Crystal, Symmetry, expt., Functional, Calculated band gap [eV]
Pb2SeS, R-3m, "PbS0.5Se0.5 (alloy, Fm-3m): band gap 0.33 eV (300 K)", DFT-HSE06, 0.76
Ba2CoB6O12, R-3, -, DFT-HSE06, 4.94
BaZn, P63/mmc, -, r2SCAN+rVV10, 0.00
C8H5F2N3S, P21/c, -, DFT-HSE06, 3.59
Cs2PdPo2, Immm, -, DFT-HSE06, 0.81
K3NpPu3Te8, R-3m, -, DFT-HSE06, 1.26
K3LaGe2O7, P63/mmc, -, DFT-HSE06, 4.83
CsZnNpS3, Cmcm, -, DFT-HSE06, 1.71
Ba(O2)3, C2/c, -, DFT-HSE06, 1.24
RbYZnS3, Cmcm, -, DFT-HSE06, 3.64
C8H12Br2O, P-1, -, DFT-HSE06, 5.87
FeUI6, C2/m, -, r2SCAN+U+rVV10, 0.94
AEL-type AlPO4, -, AlPO4 (phase not stated): optical gap 8.1 eV, DFT-r2SCAN, 6.35
MgNiCoF6, P-31c, -, DFT-HSE06, 5.22
Rh3Ga, Pmmn, -, DFT-HSE06, 0.00
KAgMoBr6, C2/c, -, DFT-HSE06, 0.62
TlCoGaO4, Imma, -, DFT-HSE06, 1.38
NaBa2Cu3S5, C2/m, -, DFT-HSE06, 1.56
SnGeS2, Pm, -, r2SCAN+rVV10, 0.20
Ba4Sr15Mg, P4/mmm, -, DFT-r2SCAN, 0.00
NbPdCu, P-6m2, -, DFT-r2SCAN, 0.00
LaAu8Bi3, R3m, -, DFT-r2SCAN, 0.00
Cm(OH)2Cl, P21/m, -, DFT-HSE06, 6.40
Fe2(TeO3)Cl2, P21/m, -, DFT-HSE06, 3.25